Computed values

chalcopyrite ZnGeSb2 / DFT (LDA) (remark: doubtful: it includes the strain energy of another functional's geometry) / E_form: 0.03 eV/atom
FeVO4 [Imma], neutral v_V, 24-atom simulation cell / DFT-HSE06 (remark: doubtful: the run may have ended in a false, metastable or unconverged electronic or spin state) / computed max. energy gap near E_F: 0.867 eV / computed energy gap between occupied and unoccupied states: 0.000 eV / net spin magnetization integrated over the cell: 0.000 Bohr magnetons / largest single-site spin moment (m_max): 3.550 Bohr magnetons; vs lab value: undoped FeVO4 (P-1): optical gap = 2.1 eV
(100)-oriented ZrCoSi surface [P4/nmm], slab thickness = 9.3 Å / DFT (LDA) / average DOS within approximately ±0.2 eV of the Fermi level: 0.746 states/eV per atom
MgInCl3 [Pm-3m], neutral Mg-on-In antisite, 40-atom cell / M06-2X (remark: doubtful: the cell's symmetry or starting geometry may have kept it from a lower structure) / computed max. energy gap near E_F: 4.203 eV / computed energy gap between occupied and unoccupied states: 4.203 eV / net spin magnetization integrated over the cell: 1 Bohr magnetons / largest single-site spin moment (m_max): 0.261 Bohr magnetons
B2 RuAl [Pm-3m], Sb_Al, 6.25% Sb doping / v2-sregTM / average DOS within approximately ±0.4 eV of the Fermi level: 0.711 states/eV per atom
Sr5S4Se [C2/m] / DFT-HSE06 / lattice parameter a: 14.27 Å / b: 4.300 Å / lattice parameter c: 10.54 Å
(100)-oriented PbBrI surface [Pnma], slab thickness = 8.7 Å / HSEsol / computed E_g^dir: 3.350 eV
Ba6Mg6As5PH6 [P31m] / PBEsol+D3 (remark: doubtful: it includes the strain energy of another functional's geometry) / energy of mixing ΔE_mix (reference states: BaMgAsH and BaMgPH, both in space group P3m1): 0.492 meV atom⁻¹
(10-10)-oriented K2AgVCl6 surface [P-3m1], slab thickness = 17.8 Å / DFT-PBEsol / total magnetic moment per atom: 0.20 Bohr magnetons per atom
(100)-oriented K2MgGeS4 surface [C2], slab thickness = 10.6 Å / DFT-HSE06 / computed E_g^dir: 3.508 eV
(100)-oriented Zn2TaN3 surface [Cmc21], slab thickness = 9.7 Å / DFT-HSE06 / computed band gap: 3.48 eV; vs lab value: Zn2TaN3 (alloy, P63mc): band gap = 2.4 eV (film, UV-Vis absorption)
Sc6Rh5Ge [Immm], neutral V_Rh (site 3 of 3), 24-atom simulation cell / DFT-r2SCAN / mean outward relaxation of the nearest neighbours around the defect: -0.030 Å / maximum host-atom displacement: 0.064 Å
SrRhZnIn [R3m], neutral Rh-on-In antisite, 32-atom cell, from the pure elements / r2SCAN+SOC (remark: doubtful: it includes the strain energy of another functional's geometry) / E_f: 0.73 eV
Sc8Ru6CoRh [Cmmm] / SOGGA (remark: doubtful: it includes the strain energy of another functional's geometry) / energy of mixing ΔE_mix (reference states: Sc4Ru3Co and Sc4Ru3Rh, both in space group I4/mmm): 0.419 meV atom⁻¹
CrRu5Al4 [P4/mmm], (110) surface, 6.3 Å film / r2SCAN+rVV10 (remark: doubtful) / average DOS within approximately ±0.2 eV of the Fermi level: 0.917 states/eV per atom / DOS spin polarization near E_F: 31.29 % / largest single-site spin moment (m_max): 2.833 Bohr magnetons
CuNiSbS3 [P212121] / DFT-r2SCAN / V/N: 18.7 A^3/atom
(100)-oriented CdZn2S3 surface [Imm2], slab thickness = 9.7 Å / DFT-r2SCAN / γ_surf: 0.50 J m-2
(100)-oriented SrPd2InSi surface [P4/nmm], slab thickness = 4.3 Å / DFT-PBEsol / γ_surf: 0.97 J m-2
Sr2FeAlO6 [P4/mmm], neutral V_Sr, 40-atom simulation cell, with respect to the elemental phases / DFT-HSE06 (remark: doubtful: it includes the strain energy of another functional's geometry) / E_f: 10.26 eV
UNi4Zn [F-43m], neutral U vacancy, 24-atom cell, from the pure elements / DFT (LDA) / E_f: 2.31 eV
ZrSiP2 [P1] / DFT-r2SCAN / lattice parameter a: 3.638 Å / b: 3.717 Å / lattice parameter c: 5.347 Å
ScCoGa3 [Pm-3m], Si_Ga (14-fold site), 1 out of 18 / DFT (LDA) / average DOS within approximately ±0.4 eV of the Fermi level: 0.472 states/eV per atom
Sc4RuCo [I422], (100) surface, 6.3 Å film / MACE-MPA-0 (machine-learned potential) / γ_surf: 0.99 J m-2
KNa3H4 [Pm-3m] / CHGNet 0.3.0 (machine-learned potential) / V/N: 15.7 A^3/atom
Cs2ClF [P4/mmm] / DFT-PBEsol / computed band gap: 4.71 eV
RbAlPH [P63mc] / DFT-HSE06 / computed E_g^dir: 3.460 eV
CoCu3In6 [P3m1], neutral Cu_i, 30-atom simulation cell, with respect to the elemental phases / MACE-MPA-0 (machine-learned potential) / E_f: 0.62 eV
Hf2CoNi6 [C2/m] / PET-OMat-S (machine-learned potential) (remark: without LO-TO splitting) / ω_max(Γ): 390 cm⁻¹
CsInBr3 [R-3], (10-10) surface, 4.7 Å film / GAM (remark: doubtful: it includes the strain energy of another functional's geometry) / γ_surf: 0.08 J m-2
(11-20)-oriented La2CoAlO6 surface [R-3], slab thickness = 10.7 Å / DFT-r2SCAN / computed band gap: 1.19 eV
Ta2Ru3IrAl2 [P4mm], (110) surface, 10.8 Å film / DFT-HSE06 / WF: 4.74 eV
(110)-oriented K2MnHgCl6 surface [P-1], slab thickness = 7.2 Å / DFT-HSE06 (remark: not the ground state) / mean distance to the closest neighbouring atom: 2.489 Å / slab thickness d between the centres of the outermost atoms: 8.182 Å / min. internuclear distance: 2.295 Å